Ca2IrH5 in I4mm was studied in PET-OMAD-S (machine-learned potential), where its formation energy from the elements equals -0.67 eV/atom.

Within PBEsol, Al1 Au5 in P-62m (remark: without LO-TO splitting) is found to have a highest phonon wavenumber at q = 0 (without LO–TO splitting) of 196 cm-1.

Within r2SCAN, Hf1 O8 Ti1 Zr2 in Pm (+3% biaxial strain in the (001) plane, other dimensions held) is found to have a calculated bandgap of 3.64 eV.

Pt2 Sc1 Sn1 in P4/mmm was studied in OFR2, where its cell volume per atom equals 17.6 Å^3/atom. As measured, Pt2 Sc1 Sn1 (Fm-3m) has a volume of 17.28 Å³/atom (diffraction).

ZrO2 in P42/nmc (+3% uniaxial strain along [100]) was studied in rigid-ion Morse (force field) (remark: doubtful), where its strain energy per atom equals 9.956 meV atom⁻¹ and its tension-positive uniaxial stress equals 9.479 GPa.

C1 Si7 in P-4m2 (-2.4% biaxial strain in the (110) plane, other dimensions held) was studied in r2SCAN, where its calculated bandgap equals 0.00 eV.

Ni2In in Fd-3m was studied in LDA, where its electronic DOS in a window of about ±0.2 eV centered on the Fermi energy equals 1.212 states/eV per atom.

Within PBEsol, Ge1 La2 Ru1 in Amm2 is found to have a ρ(300 K) of 105.2 μΩ-cm.